DFT results

With GGA-PBEsol, we obtain for ZrSi (space group Pnma, orthorhombic) a density of 5.74 g/cm³ and a states at Fermi level of 0.29 per eV per atom. In the lab, ZrSi (phase not stated) shows a density of 5.5 g/cm³.

With r2SCAN+D4, we obtain for Sb2(NH3)NH3Cl10 (space group P1) a density of 2.51 g/cm³.

Calculations on Mn$_{4}$Al$_{11}$ (space group P-1, triclinic) (treated as non-magnetic) with r²SCAN yield a volume of 13.7 Å³/atom. Experimentally, Mn4Al11 (P-1) has a volume of 14.45 Å³/atom (diffraction).

With optB86b-vdW, we obtain for SrHSeBr (space group C2/m) a magnetic moment of 0.00 μB/atom.

With r²SCAN, we obtain for Li$_{3}$BO$_{3}$ (space group R3m, rhombohedral) a calculated least direct gap of 4.99 eV.

Calculations on Ho$_{3}$Al$_{2}$ (space group P4$_{2}$/mnm, tetragonal) with r²SCAN (remark: 4f moments left out) yield a magnetic moment of 0.00 μB/atom.

With GGA-PBE, we obtain for PrZn (space group Pm-3m) (remark: 4f moments left out) a magnetic moment of 0.00 μB/atom.

With r²SCAN, we obtain for Na$_{2}$Au$_{3}$Cd$_{14}$ (space group R-3m, rhombohedral) a volume of 22.0 Å³/atom.

With HSE06 with spin-orbit coupling, we obtain for RbAuBr$_{4}$ (space group P2$_{1}$/c, monoclinic) an excess of the least direct gap over the band gap by HSE06 with spin-orbit coupling of 0.06 eV and a narrowing of HSE06's band gap by spin-orbit coupling of 0.05 eV.

With GGA-PBE, we obtain for Ta$_{4}$SiC$_{3}$ (space group P6$_{3}$/mmc, hexagonal) a calculated band gap of 0.00 eV.

With r²SCAN, we obtain for Li$_{2}$CuAuO$_{4}$ (space group P-1, triclinic) a formation energy of -1.10 eV/atom.

With r²SCAN, we obtain for U$_{2}$Mo (space group Fmmm, orthorhombic) a density of 16.81 g/cm³, an energy above competing phases of 88 meV/atom, a cohesive energy of 5.43 eV/atom and a states at Fermi level of 1.52 per eV per atom.

With r²SCAN, we obtain for TmPtZn$_{4}$ (space group P6$_{3}$/mmc, hexagonal) (remark: 4f moments left out) a magnetic moment of 0.00 μB/atom.

With r²SCAN, we obtain for BaCaTi$_{2}$O$_{6}$ (space group I4mm, tetragonal) a formation energy of -3.38 eV/atom.

Calculations on LaPtH3 (space group P-6m2) with r²SCAN yield a volume of 13.8 Å³/atom.

Calculations on MnWO5 (space group P-1, no. 2) with r2SCAN+U yield a volume of 10.5 Å³/atom.

With r²SCAN, we obtain for Be$_{2}$UZrN$_{4}$ (space group I-4, tetragonal) a formation energy of -1.09 eV/atom.

Calculations on Rb$_{4}$HgCl$_{6}$ (space group Im-3m, cubic) with r2SCAN+rVV10 yield a density of 3.24 g/cm³, an energy above competing phases of 68 meV/atom and a cohesive energy of 2.94 eV/atom.

With r2SCAN+rVV10, we obtain for KCd4As3 (space group P4/mmm) a calculated band gap of 0.27 eV.

Calculations on CaThO$_{3}$ (space group Pnma, orthorhombic) with HSE06 yield a calculated band gap of 5.69 eV.

Calculations on MnBe (space group P6$_{3}$/mmc, hexagonal) with r²SCAN yield a bulk modulus of 97 GPa.

With r2SCAN+U, we obtain for K2MnF6 (space group P-3m1) a largest atomic moment of 2.50 μB, a magnetisation of 0.00 T and a lead of parallel spins over the best other order of -1 meV per magnetic atom.

Calculations on elpasolite-type Rb$_{2}$NaAlF$_{6}$ with GGA-PBE yield a magnetic moment of 0.00 μB/atom.

Calculations on CrF$_{2}$ (space group P2$_{1}$/c, monoclinic) with r2SCAN+U+rVV10 yield a largest atomic moment of 3.11 μB, a magnetisation of 1.21 T and a lead of parallel spins over the best other order of 2 meV per magnetic atom. In the lab, it shows an ordered moment of 4 μB (distorted rutile, for Cr).